At the PET-OMat-S (machine-learned potential) level, HgZn2Sn3P6 [P-4m2, #115] ((001) biaxial strain, ε = +1.5%) shows a volume of 24.6 Å³ per atom.
According to SevenNet-0 (machine-learned potential), Cs4TiGeCl12 [R-3m] has a volume of 33.1 Å³ per atom.
At the PBEsol level, SnSi2C3 [P3m1, #156] shows a volume of 12.1 Å³ per atom.
At the GFN1-xTB (tight binding) level, SC16 gallium arsenide shows a volume of 22.1 Å³ per atom. In the lab, GaAs (F-43m) shows a volume of 22.59 Å³/atom (diffraction).